{"formula": "HfRu2Sn", "sg": "Fm-3m", "case": "on the lattice of TiRu2Sn", "xc": "WC", "density of states within about 0.2 eV of the Fermi energy [states/eV per atom]": 0.101}
{"formula": "CuAl5", "sg": "P2/m", "case": "on the lattice of AgAl5", "xc": "MS2", "density of states within about 0.2 eV of the Fermi energy [states/eV per atom]": 0.383}
{"formula": "cubic BaNbO3", "case": "at 10 GPa", "xc": "PBEsol+SOC", "density of states within about 0.2 eV of the Fermi energy [states/eV per atom]": 0.230}
{"formula": "Sc3Cu2Al", "sg": "P4/mmm", "case": "on the lattice of Ti3Cu2Al", "xc": "PBEsol", "density of states within about 0.2 eV of the Fermi energy [states/eV per atom]": 0.936, "directionally averaged bare plasma frequency [eV]": 5.326, "ħω_p,ab [eV]": 5.361, "unscreened plasma frequency along c [eV]": 5.254, "orientation-averaged ρλ product [10⁻¹⁶ Ω m²]": 7.787, "basal-plane ρλ [10⁻¹⁶ Ω m²]": 7.671}
{"formula": "CrB-type ScSi", "sg": "Cmcm", "xc": "r2SCAN", "density of states within about 0.2 eV of the Fermi energy [states/eV per atom]": 0.483, "average Fermi velocity [10⁵ m/s]": 4.621}
{"formula": "TaMo2N3", "sg": "R32", "xc": "PBEsol", "density of states within about 0.2 eV of the Fermi energy [states/eV per atom]": 0.501, "Voigt–Reuss–Hill shear modulus [GPa]": 201.2, "modulus of elasticity (Hill average) [GPa]": 511.1, "elastic stiffness constant C11 [GPa]": 639.0, "elastic stiffness constant C12 [GPa]": 193.9, "elastic stiffness constant C13 [GPa]": 227.1}
{"formula": "Ga2Al3PN4", "sg": "R3m", "xc": "r2SCAN", "density of states within about 0.2 eV of the Fermi energy [states/eV per atom]": 0.076}
{"formula": "TiPt4Al", "sg": "Cmmm", "case": "+3% biaxial strain in the (001) plane, other dimensions held", "xc": "optB88-vdW", "density of states within about 0.2 eV of the Fermi energy [states/eV per atom]": 0.444}
{"formula": "FeSb2", "sg": "I4/mcm", "xc": "HSEsol", "density of states within about 0.2 eV of the Fermi energy [states/eV per atom]": 0.343, "spin polarization ratio near the Fermi energy [%]": 17.46, "largest single-site spin moment (m_max) [Bohr magnetons]": 3.124}
{"formula": "Pt2AuMg3", "sg": "P4/mmm", "case": "at 3 GPa", "xc": "PBEsol", "density of states within about 0.2 eV of the Fermi energy [states/eV per atom]": 0.238}
{"formula": "ScAgZnAl", "sg": "F-43m", "xc": "TM", "density of states within about 0.2 eV of the Fermi energy [states/eV per atom]": 0.298, "average Fermi velocity [10⁵ m/s]": 8.032}
{"formula": "hcp Ru", "sg": "P63/mmc", "case": "-1.5% uniaxial strain along [0001]", "xc": "r2SCAN", "density of states within about 0.2 eV of the Fermi energy [states/eV per atom]": 0.759, "average Fermi velocity [10⁵ m/s]": 6.824, "axial stress under uniaxial loading (tensile positive) [GPa]": -8.811}
{"formula": "Y2ScGaN", "sg": "P4/mmm", "xc": "OFR2", "density of states within about 0.2 eV of the Fermi energy [states/eV per atom]": 0.434}
{"formula": "Cu2InGa", "sg": "P4/mmm", "xc": "HSE12s", "density of states within about 0.2 eV of the Fermi energy [states/eV per atom]": 0.262}
{"formula": "VNi2", "sg": "Immm", "case": "on the lattice of MoNi2", "xc": "WC", "density of states within about 0.2 eV of the Fermi energy [states/eV per atom]": 0.975, "average Fermi velocity [10⁵ m/s]": 3.143}
{"formula": "TaPd3", "sg": "P63/mmc", "xc": "PBEsol", "density of states within about 0.2 eV of the Fermi energy [states/eV per atom]": 0.485}
{"formula": "BaPtZn2Sn", "sg": "I4mm", "xc": "MS0", "density of states within about 0.2 eV of the Fermi energy [states/eV per atom]": 0.447}
{"formula": "Ca2ZnAuN", "sg": "P4/mmm", "xc": "LDA", "density of states within about 0.2 eV of the Fermi energy [states/eV per atom]": 0.518}
{"formula": "CuAl2-type FeGe2", "case": "-2.4% uniaxial strain along [001]", "xc": "HSE06", "density of states within about 0.2 eV of the Fermi energy [states/eV per atom]": 0.242, "spin polarization ratio near the Fermi energy [%]": 46.22, "largest single-site spin moment (m_max) [Bohr magnetons]": 2.618, "experiment": "unstrained FeGe2 (tetragonal Al2Cu type, I4/mcm): ordered moment = 1.2 μB (for Fe)"}
{"formula": "Ti2Ru3Al", "sg": "P4/mmm", "case": "+2.4% biaxial strain in the (001) plane", "xc": "PBEsol", "density of states within about 0.2 eV of the Fermi energy [states/eV per atom]": 0.469, "energy difference ΔE with respect to the unstrained lattice [meV/atom]": 21.86, "average in-plane stress (tensile positive) [GPa]": 10.14}
{"formula": "TaMoAs2", "sg": "Imm2", "case": "-1% biaxial strain in the (100) plane", "xc": "HSE06", "density of states within about 0.2 eV of the Fermi energy [states/eV per atom]": 0.262, "average Fermi velocity [10⁵ m/s]": 6.002}
{"formula": "BaPdSiGe2", "sg": "I4mm", "xc": "WC", "density of states within about 0.2 eV of the Fermi energy [states/eV per atom]": 0.396}
{"formula": "Ta2Hf3VC3", "sg": "P3m1", "xc": "r²SCAN+D3(BJ)", "density of states within about 0.2 eV of the Fermi energy [states/eV per atom]": 0.679}
{"formula": "BaSrZn2In2", "sg": "P-3m1", "xc": "PBEsol", "density of states within about 0.2 eV of the Fermi energy [states/eV per atom]": 0.486, "Voigt–Reuss–Hill shear modulus [GPa]": 23.84, "modulus of elasticity (Hill average) [GPa]": 59.04, "elastic stiffness constant C11 [GPa]": 88.92, "elastic stiffness constant C12 [GPa]": 21.37, "elastic stiffness constant C13 [GPa]": 22.73}
{"formula": "NiAg3", "sg": "I4/mmm", "xc": "HISS", "density of states within about 0.2 eV of the Fermi energy [states/eV per atom]": 0.267, "average Fermi velocity [10⁵ m/s]": 10.85}
{"formula": "In2GaAs2Sb", "sg": "P3m1", "case": "+1.6% uniaxial strain along [0001]", "xc": "LDA", "density of states within about 0.2 eV of the Fermi energy [states/eV per atom]": 0.073}
{"formula": "Ni2ZrGe2", "sg": "I4/mmm", "xc": "AM05", "density of states within about 0.2 eV of the Fermi energy [states/eV per atom]": 0.640}
{"formula": "SnPb3CGe3", "sg": "P3m1", "xc": "r2SCAN", "density of states within about 0.2 eV of the Fermi energy [states/eV per atom]": 0.200}
{"formula": "MoAgZn2", "sg": "P4/mmm", "xc": "LDA", "density of states within about 0.2 eV of the Fermi energy [states/eV per atom]": 0.318, "average Fermi velocity [10⁵ m/s]": 7.443}
{"formula": "In5N2PAs2", "sg": "R3m", "case": "+2.4% biaxial strain in the (0001) plane, other dimensions held", "xc": "PBEsol", "density of states within about 0.2 eV of the Fermi energy [states/eV per atom]": 0.092, "energy difference ΔE with respect to the unstrained lattice [meV/atom]": 12.18, "average in-plane stress (tensile positive) [GPa]": 3.456}
{"formula": "MnPd7", "sg": "Fm-3m", "case": "on the lattice of MnFe7", "xc": "r2SCAN", "remark": "doubtful: two programs disagree under PBEsol", "density of states within about 0.2 eV of the Fermi energy [states/eV per atom]": 0.915, "spin polarization ratio near the Fermi energy [%]": -24.20, "largest single-site spin moment (m_max) [Bohr magnetons]": 4.106}
{"formula": "V2Sn", "sg": "I4/mmm", "case": "at 3 GPa", "xc": "r2SCAN", "density of states within about 0.2 eV of the Fermi energy [states/eV per atom]": 0.630, "average Fermi velocity [10⁵ m/s]": 3.399}